First-principles data

When PbS (Fm-3m) is measured, the volume is 25.86 Å³/atom (120 K, diffraction).
Q: What does DFT-r2SCAN give for PbS [P-6m2, hexagonal]?
A: The volume is 26.8 A^3/atom.